DFT results

formula	space group	functional	average volume per atom [Å3/atom]	measured
orthorhombic Fe₃Co₂Cs₃O₁₀	P2₁2₁2, no. 18	r2SCAN+U	20.8	-
monoclinic Pb₂OI₂	C2/m, no. 12	r2SCAN+rVV10	30.7	-
CeCo4B4	P42/nmc	r2SCAN meta-GGA	9.9	volume = 10.13 Å³/atom (diffraction)
tetragonal MoCuCsSe₄	I-4, no. 82	r2SCAN meta-GGA	30.0	-
trigonal Pt₂LaKO₆	P312, no. 149	r2SCAN+rVV10	17.3	-
trigonal NbCo₂O₆	P-31m, no. 162	r2SCAN meta-GGA	9.4	-
Li2MgTi3O8	R-3m	r2SCAN meta-GGA	10.5	-
orthorhombic CuTl₂F₄	Cmce, no. 64	r2SCAN+rVV10	16.4	-